formula; space group; system; functional; remark; enthalpy of formation [eV per atom]; measured
hexagonal LiCu2Sn; P63/mmc; -; LDA; -; -0.23; -
α-silicon nitride; P31c; -; PET-OMat-S (machine-learned potential); -; -1.16; formation enthalpy -828.7 kJ/mol (powder, 298.15 K, fluorine combustion calorimetry)
tetragonal perovskite strontium hafnate; -; -; SevenNet-l3i5 (machine-learned potential); -; -3.39; SrHfO3 (monoclinic): formation enthalpy -1783.6 kJ/mol (298 K)
Mo3Se2S4; P1; -; LDA; doubtful: it includes the strain energy of another functional's geometry; -1.03; -
orthorhombic TiNbSi2; Immm; -; SevenNet-l3i5 (machine-learned potential); -; -0.43; -
monoclinic Ta2Se5; C2/m; -; PBE+D3(BJ); -; -0.59; -
ordered TiSnS2Te0.5Se1.5; -; sheet; PBE; -; -0.69; -
ZrSn2GeO8; I-4; -; r2SCAN; doubtful: it includes the strain energy of another functional's geometry; -2.23; -
monoclinic InGa2Al3As6; Cm; -; LDA; doubtful: it includes the strain energy of another functional's geometry; -0.35; -
monoclinic ordered Al0.2In0.8As0.6Sb0.4; Cm; -; LAK; doubtful: it includes the strain energy of another functional's geometry; -0.36; -
orthorhombic Hf2ZrNbTi4Si8; Pmm2; -; PET-OMat-S (machine-learned potential); -; -0.48; -
orthorhombic PbCd4Se5; Imm2; -; optB88-vdW; doubtful: it includes the strain energy of another functional's geometry; -0.54; -
Y3AgAu2Mg3; Amm2; -; r2SCAN; -; -0.35; -
L10 PtMn; -; -; PBEsol; "not the ground state; doubtful: two programs disagree under PBEsol"; -0.20; -
monoclinic CuFeCl4; C2/m; sheet, layer number N = 1; rev-vdW-DF2; -; -0.73; -
monoclinic LaBr2Cl; Pm; -; PBEsol; -; -2.30; -